Computed values

Formula; Symmetry; System; Method; Remark; Electron work function [eV]; observed
natroxalate (NaCO2); -; (001)-oriented surface, 20.8 Å thick film; r2SCAN+rVV10; -; 4.55; -
CoNiSi4; R-3m; (11-20) surface, 3.8 Å film; PBE; -; 4.64; -
Ge2SbAlS5; P3m1; sheet, 2 layers; rev-vdW-DF2; doubtful; 4.41; -
MgSc2Al; -; (110) surface slab, ≈7 Å thick, Mg → Ag substitution at the outermost Mg sites; PBE; -; 3.84; -
Ir2P; -; (111) surface slab, with a thickness of about 10 Å; r2SCAN; -; 5.00; -
orthorhombic Ag3CuSn2; Immm, orthorhombic; (010)-oriented surface, 4.2 Å thick film; PBE; -; 3.93; -
FeB-type TiSi; Pnma; (100) surface, 12.9 Å film; PBEsol; -; 2.98; -
monoclinic TiNbSi4; P21/m, monoclinic; (010)-oriented surface, 3.6 Å thick film; r2SCAN+rVV10; -; 4.44; -
trigonal Pb3Ge2Si; P3m1, trigonal; (11-20)-oriented surface, 9.0 Å thick film; PBEsol+D3; -; 4.27; -
bcc Fe; Im-3m, cubic; (110)-oriented surface, 5.9 Å thick film; PBE; -; 4.75; work function = 5.05 eV (bcc, single crystal, (110) face)
pyrite PdSe2; -; (100)-oriented surface, 12.6 Å thick film; r2SCAN; -; 5.04; PdSe2 (puckered pentagonal layered, Pbca): work function = 4.88 eV (film, 20 layers, Kelvin probe force microscopy)
rhombohedral CoPd; R-3m, rhombohedral; (11-20)-oriented surface, 6.6 Å thick film; PBEsol; -; 4.60; -
hexagonal SrAgAs; P63/mmc, hexagonal; (11-20)-oriented surface, 6.7 Å thick film; LDA; -; 4.26; -
TaS2; -; 2D sheet; r2SCAN; -; 5.09; -
SnMgTiTe4; -; Bi substituting for Sn in a sheet, 1 in 4; r2SCAN; doubtful; 5.13; -
tetragonal YAg2; I4/mmm, tetragonal; (100)-oriented surface, 5.4 Å thick film; LDA; -; 3.86; -